layered LiCoO2 [R-3m], +1.5% uniaxial strain along [0001], other dimensions held / vdW-DF-cx (remark: without LO-TO splitting) / ω$_{max}$(Γ) 574 cm-1; vs measured: unstrained LiCoO2 (rhombohedral layered, R-3m): highest zone-centre phonon = 595 cm⁻¹ (Raman spectroscopy)
PtH$_4$ [#109] / PET-OMAD-S (machine-learned potential) (remark: without LO-TO splitting) / ω$_{max}$(Γ) 2254 cm-1